Simulation summary

| formula | symmetry | system | functional | result | experimental value |
|---|---|---|---|---|---|
| 21R-SiC | R3m, rhombohedral | - | PBE+D3 | calculated band gap 2.09 eV | band gap = 2.86 eV (21R, 4.2 K, indirect, exciton gap (exciton binding energy not added)) |
| beta-TaNO | P2$_1$/c, monoclinic | uniaxially strained by +3% along [100] | PBE | lattice constant a 5.159 Å; lattice constant b 5.030 Å; lattice constant c 5.207 Å; density 10.56 g/cm³; mean distance to the nearest neighbour 2.045 Å; shortest distance from O to its first shell of neighbours 2.035 Å | TaNO (baddeleyite (monoclinic), P21/c): a = 4.967, b = 5.035, c = 5.183 Å (300 K, powder XRD, on the paper's own axes) |